With r2SCAN, we obtain for Al$_{2}$Mo$_{5}$Ti (space group P-4m2, no. 115) an a of 4.972 Å, a c lattice constant of 4.933 Å, a D$_{calc}$ of 7.919 g/cm^3 and an average distance from each atom to its closest neighbor of 2.549 Å.

With HSE06+D3, we obtain for C$_{4}$H$_{5}$NO$_{3}$ (space group P2$_{1}$2$_{1}$2$_{1}$, no. 19) (4 GPa) an a of 5.132 Å, a lattice constant b of 6.701 Å, a c lattice constant of 11.74 Å, a D$_{calc}$ of 1.893 g/cm^3, an average distance from each atom to its closest neighbor of 1.134 Å and a shortest center-to-vertex distance in the H coordination polyhedron of 1.010 Å. As measured, C4H5NO3 (P212121) has a = 5.427, b = 7.242, c = 12.445 Å (133 K, diffraction, on the paper's own axes).

With PBEsol, we obtain for As$_{3}$GaIn$_{2}$ (space group C2/m, no. 12) (biaxial ε$_{∥}$ = +1%, (001) plane) an a of 5.727 Å, a lattice constant b of 5.598 Å, a c lattice constant of 16.55 Å, a D$_{calc}$ of 6.564 g/cm^3, an average distance from each atom to its closest neighbor of 2.659 Å and a shortest center-to-vertex distance in the Ga coordination polyhedron of 2.717 Å.

With PBEsol, we obtain for CoFeSi (space group Pnma, no. 62) (5 GPa) an a of 4.787 Å, a lattice constant b of 3.654 Å, a c lattice constant of 6.944 Å, a D$_{calc}$ of 7.813 g/cm^3, an average distance from each atom to its closest neighbor of 2.272 Å and a shortest center-to-vertex distance in the Si coordination polyhedron of 2.259 Å. In experiments on CoFeSi (Pnma), a = 4.942, b = 3.776, c = 7.172 Å (powder, Guinier X-ray diffraction, on the paper's own axes).

With r2SCAN, we obtain for InPd$_{3}$Sn$_{2}$ (space group P-6m2, no. 187) (4 GPa) an a of 5.561 Å, a c lattice constant of 4.447 Å, a D$_{calc}$ of 9.364 g/cm^3, an average distance from each atom to its closest neighbor of 2.748 Å, a shortest center-to-vertex distance in the Sn coordination polyhedron of 2.740 Å and a largest Sn–ligand distance in the first coordination shell of 2.780 Å.

With r2SCAN, we obtain for AlAsIn$_{2}$N$_{2}$ (space group P3m1, no. 156) (biaxial ε$_{∥}$ = +2%, (0001) plane) an a of 3.720 Å, a c lattice constant of 18.00 Å, a D$_{calc}$ of 5.535 g/cm^3, an average distance from each atom to its closest neighbor of 2.126 Å, a shortest center-to-vertex distance in the As coordination polyhedron of 2.363 Å and a largest As–ligand distance in the first coordination shell of 2.675 Å.

Calculations on CoFe$_{6}$Hf$_{9}$In$_{14}$ (space group Fm-3m, no. 225) with PBE yield an a of 13.30 Å.

Calculations on Pd6MnNiS8 (space group P2/m) with r2SCAN yield an a of 6.386 Å, a lattice constant b of 6.609 Å, a c lattice constant of 6.527 Å, a D$_{calc}$ of 6.085 g/cm^3, an average distance from each atom to its closest neighbor of 2.307 Å and an angle between the a and c axes of the conventional cell of 92.36 degrees.

Calculations on Al$_{5}$Sb$_{3}$Te$_{3}$ (space group Pmm2, no. 25) (biaxial ε$_{∥}$ = +0.5%, (001) plane) with HSE06 yield an a of 4.312 Å, a lattice constant b of 12.94 Å, a c lattice constant of 6.135 Å, a D$_{calc}$ of 4.284 g/cm^3, an average distance from each atom to its closest neighbor of 2.628 Å and a shortest center-to-vertex distance in the Te coordination polyhedron of 2.559 Å.

With PBEsol, we obtain for CoFe$_{2}$Mn$_{3}$ (space group P2/m, no. 10) (12 GPa) an a of 4.179 Å, a lattice constant b of 2.390 Å, a c lattice constant of 5.883 Å, a D$_{calc}$ of 9.481 g/cm^3, an average distance from each atom to its closest neighbor of 2.384 Å and a shortest center-to-vertex distance in the Mn coordination polyhedron of 2.383 Å.

With r2SCAN, we obtain for Ca$_{2}$S$_{2}$Se$_{2}$Zr (space group I4/mmm, no. 139) (3 GPa) an a of 4.839 Å, a c lattice constant of 14.85 Å, a D$_{calc}$ of 3.757 g/cm^3, an average distance from each atom to its closest neighbor of 2.587 Å, a shortest center-to-vertex distance in the Ca coordination polyhedron of 2.786 Å and a largest Ca–ligand distance in the first coordination shell of 3.480 Å.

With r2SCAN, we obtain for CrFeO$_{6}$Sr$_{4}$ (space group C2/m, no. 12) (-0.8% [001] uniaxial strain) an a of 5.283 Å, a lattice constant b of 13.00 Å, a c lattice constant of 5.223 Å, a D$_{calc}$ of 5.157 g/cm^3, an average distance from each atom to its closest neighbor of 2.164 Å and a shortest center-to-vertex distance in the Sr coordination polyhedron of 2.513 Å.

Calculations on Ga$_{2}$MgN$_{4}$Sn (space group Pmm2, no. 25) (-1.2% [010] uniaxial strain) with HSE06 yield an a of 3.283 Å, a lattice constant b of 6.513 Å, a c lattice constant of 4.690 Å, a D$_{calc}$ of 5.604 g/cm^3, an average distance from each atom to its closest neighbor of 1.965 Å and a shortest center-to-vertex distance in the Ga coordination polyhedron of 1.886 Å.

Calculations on NiSbSn (space group R-3m) (-1.5% biaxial strain in the (0001) plane) with r2SCAN yield an a of 4.454 Å, a c lattice constant of 21.78 Å, a D$_{calc}$ of 7.965 g/cm^3, an average distance from each atom to its closest neighbor of 2.696 Å, a shortest center-to-vertex distance in the Sn coordination polyhedron of 2.688 Å and a largest Sn–ligand distance in the first coordination shell of 3.136 Å.

With r2SCAN, we obtain for Nb4Ru4CN3 (space group I4mm) an a of 4.295 Å, a c lattice constant of 15.66 Å, a D$_{calc}$ of 9.541 g/cm^3 and an average distance from each atom to its closest neighbor of 2.092 Å.

With r²SCAN+D3(BJ), we obtain for Se (space group R-3m) (at 2 GPa) an a of 3.348 Å, a c lattice constant of 15.11 Å, a D$_{calc}$ of 5.363 g/cm^3, an average distance from each atom to its closest neighbor of 2.152 Å, a shortest center-to-vertex distance in the Se coordination polyhedron of 2.152 Å and a largest Se–ligand distance in the first coordination shell of 2.152 Å. In experiments on Se (hexagonal, P3121) at ambient pressure, the density is 4.8 g/cm³ (300 K).